Crystal & Symmetry & System & Method & Result & lab value \\
\hline
cesium germanium iodide & P212121 & - & HSE06 & theoretical least direct gap 3.46 eV & CsGeI3 (R3m): band gap 1.6 eV \\
CaMoO3 & Pnma & (110) face & r2SCAN & surface energy 1.4 J/m2 & - \\
AlB8 & Pm & - & r2SCAN & energy of formation 0.0 eV/atom & - \\
SrCu2O2 & I41/amd & - & r2SCAN+rVV10 & volume 14 Å³/atom & - \\
Al2CuO6Sb & C2/m & - & r2SCAN+rVV10 & energy of formation -2.3 eV/atom & - \\
CoTiN & P4/nmm & double counting: fixed, bands: r2scan, kelvin: 600 & r2SCAN+DMFT at 600 K with a fixed double counting & magnetic ions' share of the states at the poorer edge of the gap by DMFT, taken as 0 if there is no gap or a wide band sets it 0.00 % & - \\
Ba2CaRuSb3 & P21/m & - & r2SCAN & volume 34 Å³/atom & - \\
CrMnN2Ta2 & P4mm & double counting: following, bands: pbesol, kelvin: 600 & PBEsol+DMFT at 600 K & magnetic ions' share of the states at the poorer edge of the gap by DMFT, taken as 0 if there is no gap or a wide band sets it 0.00 % & - \\
HfFe11Co4Be32 & F-43m & - & r2SCAN & largest atomic moment 2.75 μB; magnetisation 0.87 T; size of the spin polarisation at Fermi level 14 %; lead of parallel spins over the best other order 45 meV per magnetic atom & - \\
Al3Co8CuTa4 & Pm-3m & - & r2SCAN & net moment 0.0 μB/atom & - \\
sodium zinc antimonide & P4/nmm & - & r2SCAN+rVV10 & net moment 0.0 μB/atom & - \\
Co3O5Zr & Pc & - & r2SCAN+U+rVV10 & volume 12 Å³/atom & - \\
CO6SnZn2 & P21/m & - & r2SCAN+rVV10 & energy of formation -1.6 eV/atom & - \\
F7Sr2Y & Cm & - & r2SCAN & net moment 0.0 μB/atom & - \\
GaHfBO5 & P-1 & - & r2SCAN & net moment 0.0 μB/atom & - \\
Mg4O7V3 & R-3 & - & r2SCANh & theoretical least direct gap 3.05 eV; density 4.52 g/cm³; energy above competing phases -16 meV/atom & - \\
Gd2NbO5 & C2/m & - & r2SCAN & net moment 0.0 μB/atom & - \\
AlAsO5Sr & C2/c & - & r2SCAN+rVV10 & bulk modulus 126 GPa & - \\
CrRu3Si3 & Pnma & - & r2SCAN & largest atomic moment 2.63 μB; magnetisation 0.00 T; size of the spin polarisation at Fermi level 0.00 %; lead of parallel spins over the best other order -272 meV per magnetic atom & - \\
Mo2O7Si & P-1 & - & r2SCAN+rVV10 & net moment 0.0 μB/atom & - \\
Ba4CeIr2O12 & R-3m & (0001) face & r2SCAN & ionization energy 4.3 eV & - \\
CuFFeH2O3 & P21/m & - & r2SCAN+U+rVV10 & net moment 0.0 μB/atom & - \\
AsHfLaO6 & P312 & - & r2SCAN+rVV10 & energy of formation -2.9 eV/atom & - \\
Fe2MoRu3 & R-3m & - & r2SCAN & largest atomic moment 2.91 μB; magnetisation 0.39 T; size of the spin polarisation at Fermi level 28 %; lead of parallel spins over the best other order -74 meV per magnetic atom & - \\